CrZn4 (I4/m) | vdW-DF | density of states within about 0.2 eV of the Fermi energy 0.352 states/eV per atom | spin polarization around the Fermi energy -13.02 % | maximum local spin moment 3.532 μB
V5CAs3 (P63/mcm), Mn substituting for V (8-fold site), 1 in 20 | DFT-LDA (remark: doubtful: it includes the strain energy of another functional's geometry) | ΔE_sub 1.05 eV
Ti3SiCN (P-3m1), neutral missing N atom, 48-atom supercell | DFT (PBEsol) | density of states within about 0.4 eV of the Fermi energy 0.366 states/eV per atom
Fe6Ga2Al(1 0 0) surface (C2/m), 7.9 Å thin film | r2SCAN meta-GGA (remark: doubtful: the cells may differ in a second way, such as a distortion that only some of them made, so their differences needn't come from the stated change) | mean nearest-neighbour (NN) spacing 2.493 angstrom | z_max − z_min of the slab's atomic positions 6.543 angstrom | shortest interatomic distance d_min 2.436 angstrom
SrBi2O4 (C2/m), Na at the Bi position (site 2 of 2), 1 in every 8 substituted | DSH (remark: doubtful: the moment doesn't fit the electron count, so bands are partly filled on this k-mesh) | calculated largest gap near EF 2.602 eV | calculated energy gap between occupied and unoccupied states 0.000 eV | net magnetic moment of the simulation cell (spin only) 1 μB | maximum local spin moment 0.905 μB
CoAl11 (P-3m1), Pt at the Co position, 1 in every 4 substituted | MS-PBEl (remark: doubtful: it includes the strain energy of another functional's geometry) | ΔE_sub -1.56 eV
Zr10Ga3Bi3 (P-62m), Ta at the Zr position (next to 3 Bi, 3 Ga and 2 Zr), dopant: Ta, 10% | r2SCAN meta-GGA | density of states within about 0.4 eV of the Fermi energy 0.580 states/eV per atom
SnGe13C2 (Cm), Al substituting for Ge (site 1 of 13), 1 in 39 | DFT (PBEsol) | density of states within about 0.4 eV of the Fermi energy 0.140 states/eV per atom
Cs2Rb2HgBi2 (R-3m) | DD-PBE0 | calculated largest gap near EF 1.170 eV | calculated energy gap between occupied and unoccupied states 1.170 eV
FeSi4P4 (P1), Rh at the Fe position, 1 in every 4 substituted | HSE06 hybrid DFT | calculated largest gap near EF 1.803 eV | calculated energy gap between occupied and unoccupied states 0.000 eV; vs experiment: undoped FeSi4P4 (P1): band gap = 1.18 eV (powder, diffuse reflectance)
Tl5BiTe4, (110) film, about 9 Å thick (on the ordered crystal's own axes), with In for the outermost Tl | OFR2 | calculated VBM–CBM gap 0.76 eV
Cu3AsS4 (Pmn21), Mg at the As position, dopant: Mg, 12.5% | r2SCAN meta-GGA | a 7.380 angstrom | b-axis length 6.412 angstrom | c lattice constant 6.147 angstrom | average distance from the impurity site to the 4 nearest atoms 2.395 angstrom | relative change in volume per atom 0.478 %
B2 RhAl | HSE06 hybrid DFT | calculated VBM–CBM gap 0.00 eV
ThS2(3 1 1) surface (Fm-3m), 11.9 Å thin film | DFT (PBEsol) | surface energy γ 1.05 J/m2
Y2Te3 (Fddd) | evGW0@PBEsol | calculated largest gap near EF 1.323 eV | calculated energy gap between occupied and unoccupied states 1.323 eV
PtGaGe (F-43m), neutral missing Ga atom, 24-atom supercell | DFT-LDA (remark: doubtful) | density of states within about 0.4 eV of the Fermi energy 0.394 states/eV per atom
Sc6As2Te3Se (P-1), Cl at the Te position (site 1 of 2), 1 in every 9 substituted | BEEF-vdW (remark: doubtful: it includes the strain energy of another functional's geometry) | ΔE_sub -0.32 eV
TiVRuSn (F-43m) | r²SCAN+D3(BJ) | magnetization M 0.75 μB/atom
V3Mo5N8 (P-6m2) | PET-OMat-S (machine-learned potential) | Hill shear modulus 215.2 GPa | modulus of elasticity (Hill average) 533.9 GPa | elastic constant C11 587.1 GPa | elastic constant C12 194.1 GPa | elastic constant C13 199.6 GPa | elastic constant C33 745.1 GPa
KGdS2 (R-3m) | DD-RSH-CAM | maximum local spin moment 7.055 μB
Mn4Pd5Ag (P4/mmm) | DFT (PBEsol) (remark: not the ground state) | E_form -0.09 eV/atom
Mo4S2Se5Te (Pm), neutral Se antisite on the S site (site 2 of 2), 24-atom supercell | DFT-LDA | calculated largest gap near EF 0.553 eV | calculated energy gap between occupied and unoccupied states 0.553 eV
MoO2Cl2 (Cc), sheet, 2 layers thick | rVV10 | effective mass of electrons 1.00 m_e
Sr2Au4AgSn3 (P-4m2), neutral Au antisite on the Sn site (4-fold site), 30-atom supercell | GAM | density of states within about 0.4 eV of the Fermi energy 0.402 states/eV per atom